DFT results

When ZnAl4As4S (R3m, No. 160) is calculated with PBEsol, the enthalpy of formation is -0.5 eV atom⁻¹. When Pb3Hg2Se5 (R3m, No. 160) is calculated with r²SCAN+rVV10, the enthalpy of formation is -0.3 eV atom⁻¹. When Ag2ZnSiS3Se (Cm, No. 8) is calculated with MACE-MPA-0 (machine-learned potential), the enthalpy of formation is -0.4 eV atom⁻¹. We ran LAK on LaAg3Al2 (Cmmm) (remark: doubtful: it includes the strain energy of another functional's geometry) and found that its enthalpy of formation is -0.3 eV atom⁻¹. When Na3HCl2 (P-3m1, No. 164) is calculated with RPA@r²SCAN, the enthalpy of formation is -1.5 eV atom⁻¹. When SnCu (R-3m, No. 166) is calculated with HSE06 (remark: doubtful: it includes the strain energy of another functional's geometry), the enthalpy of formation is 0.1 eV atom⁻¹. We ran HSE06 on Cu6Zn2N (P4/mmm, No. 123) and found that its enthalpy of formation is 0.1 eV atom⁻¹. We ran PBEsol on CaHfN2 (I4_1/amd, No. 141) and found that its enthalpy of formation is -1.6 eV atom⁻¹. We ran PET-MAD-S 1.6 (machine-learned potential) on Ca2Au3Si (R-3m, No. 166) and found that its enthalpy of formation is -0.6 eV atom⁻¹. We ran LDA on Li4BaP2 (R-3m) (remark: doubtful: it includes the strain energy of another functional's geometry) and found that its enthalpy of formation is -0.9 eV atom⁻¹. When K2CaMgF6 (Fm-3m) is calculated with r2SCAN, the enthalpy of formation is -3.6 eV atom⁻¹. We ran LDA on Rh3CuAl4 (P4/mmm) (remark: doubtful: it includes the strain energy of another functional's geometry) and found that its enthalpy of formation is -0.9 eV atom⁻¹. In experiments on BaSi (Cmcm), the formation enthalpy is -100 kJ/mol (give or take 0.03, by Knudsen effusion). When BaSi (Cmcm, No. 63) is calculated with optB88-vdW, the enthalpy of formation is -0.6 eV atom⁻¹. When TiNb2Mn3 (P4/mmm, No. 123) is calculated with AM05 (remark: doubtful: it includes the strain energy of another functional's geometry), the enthalpy of formation is -0.2 eV atom⁻¹. We ran MS-PBEl on VGeO4 (I-4) (remark: doubtful: it includes the strain energy of another functional's geometry) and found that its enthalpy of formation is -1.9 eV atom⁻¹. When MgCdSn2P4 (I-4, No. 82) is calculated with HSE06 (remark: doubtful: it includes the strain energy of another functional's geometry), the enthalpy of formation is -0.3 eV atom⁻¹.